According to HSE06, Cl2 F1 Rb1 in P4/mmm (uniaxial [100] strain of +0.5%) has a calculated direct band gap of 4.217 eV, an energy difference ΔE with respect to the unstrained lattice of 0.053 meV per atom and an applied uniaxial stress (σ > 0 for tension) of 0.120 GPa.

According to LC-ωPBE, K₂HgSnSe₄ (potassium mercury tin selenide) in I-42m (under 2 GPa) has a calculated direct band gap of 7.143 eV.

According to Hartree-Fock+SOC, O3 Si1 Sr1 in P2₁2₁2₁ (using the BaSiO₃ cell parameters) has a calculated direct band gap of 14.11 eV.

At the evGW0@PBEsol level, CaInCl₃ (calcium indium chloride) in Cmcm (using the CaInBr₃ cell parameters) shows a calculated direct band gap of 5.584 eV.

According to B3LYP+SOC, Sn3SiO8 in Immm has a calculated direct band gap of 3.671 eV.

At the HSE06 level, β-cristobalite SiO₂ in I-42d (uniaxial [110] strain of -2%) shows a calculated direct band gap of 7.753 eV. When unstrained SiO2 (P42/mnm) is measured, the optical gap is 8.75 eV (single crystal, 290 K, optical absorption threshold).

At the r2SCAN+D4 level, delafossite CuAlO2 in R-3m shows a calculated direct band gap of 2.862 eV.

According to HSE06, Al2 As2 In3 P3 in Imm2 has a calculated direct band gap of 1.799 eV.

At the DD-r2SCANH level, Na₂LiRhCl₆ (sodium lithium rhodium chloride) in R3 (uniaxial [0001] strain of +1.6%) shows a calculated direct band gap of 5.682 eV.

At the r2SCAN0 level, Al1 B2 Ga1 O7 Sr1 in R3 (biaxial ε∥ = +3%, (0001) plane) shows a calculated direct band gap of 7.102 eV, an energy difference ΔE with respect to the unstrained lattice of 15.22 meV per atom and a mean biaxial stress (tension positive) of 5.770 GPa.

At the HSE06 level, Cu4 Ge1 Hg2 S8 Si1 in Pm (uniaxial [100] strain of -1%) shows a calculated direct band gap of 1.477 eV, an energy difference ΔE with respect to the unstrained lattice of 0.730 meV per atom and an applied uniaxial stress (σ > 0 for tension) of -1.180 GPa.

At the LDA level, Ga₃Al₂P₅ (gallium aluminum phosphide) in I-4m2 shows a calculated direct band gap of 1.533 eV.